First-principles data

r²SCAN predicts that CaPdF6 (space group Fm-3m) has a ρ of 3.044 g/cc, a mean nearest-neighbour distance of 1.947 angstrom, a lattice parameter a of 8.283 angstrom and an avg. NN distance at the Ca site (6 neighbors) of 2.236 angstrom. Experimentally, CaPdF6 (LiSbF6 type, R-3) has a density of 3.81 g/cm³ (X-ray).
HSE predicts that ordered GeS1.5Se0.5 (space group Pm, #6) has a theoretical band gap of 0.85 eV.
HSE predicts that Sc2BiO2 (space group I4/mmm) has an enthalpy of formation of -2.72 eV/atom.
GGA-PBEsol predicts that FeReMn2B4 (space group Pm, #6) has a volume of 8.5 Å³/atom.
GGA-PBEsol gives LaCuOS (lanthanum copper oxysulfide) (space group P4/nmm, #129) an enthalpy of formation of -2.11 eV/atom.
r²SCAN predicts that TaMoPt2 (space group Pmmm) has a ρ of 17.71 g/cc, a mean nearest-neighbour distance of 2.739 angstrom, a lattice parameter a of 2.762 angstrom, a length of lattice vector b of 4.102 angstrom, a lattice constant c of 5.519 angstrom and an avg. NN distance at the Pt site (12 neighbors) of 2.808 angstrom.
r²SCAN gives PNO (space group P-4, #81) an enthalpy of formation of -1.25 eV/atom. As measured, PNO (alloy, I-42d) has a formation enthalpy of -371.7 kJ/mol (298 K, high-temperature solution calorimetry in sodium molybdate melt).
MACE-MPA-0 (machine-learned potential) predicts that CaBaLi2P2 (space group P-3m1, #164) has an elastic stiffness constant C44 of 33.34 GPa, a Hill-averaged Poisson ratio of 0.243, a polycrystalline longitudinal elastic wave velocity vl of 5.249 km/s, a vt (polycrystal) of 3.056 km/s and a θD from the mean sound velocity of 359.7 K.
BLYP predicts that Mg3Ir2Fe (space group P4/mmm, #123) (remark: not the ground state) has a net spin moment of 0.48 μB per atom.
r²SCAN gives NiSnGe (space group F-43m) a highest phonon frequency at q = 0 for the cell used in the calculation of 208.4 1/cm and a mixing energy relative to NiSn2 and NiGe2 in the Fm-3m structure of 34.77 meV per atom.
GGA-PBEsol predicts that Mo4V3Ta (space group Pmmm, #47) (remark: without LO-TO splitting) has a top zone-centre optical mode of 298 1/cm.
GGA-PBEsol predicts that cubic titanium trialuminide has a volume of 15.4 Å³/atom.
HSE predicts that Ag2SrSiSe4 (space group I-42m, #121) (in the BaAg2SiSe4 lattice) has a theoretical band gap of 1.13 eV.
vdW-DF-cx gives TiMoSSe3 (space group P3m1) (+1.6% biaxial strain in the (0001) plane) an average DOS within approximately ±0.2 eV of the Fermi level of 0.391 states/eV per atom.
MS0 gives TaZr2C3 (space group P-3m1, #164) an enthalpy of formation of -0.79 eV/atom.
DFT-LDA gives ZnMgSb2O7 (space group C2, #5) a volume of 13.4 Å³/atom.